As measured, ZrGeTe4 (Cmc21) has a volume of 29.04 Å³/atom (150 K, diffraction). We ran revTPSS on ZrGeTe4 in Cmc21 and found that its cell volume per atom is 29 Å^3/atom.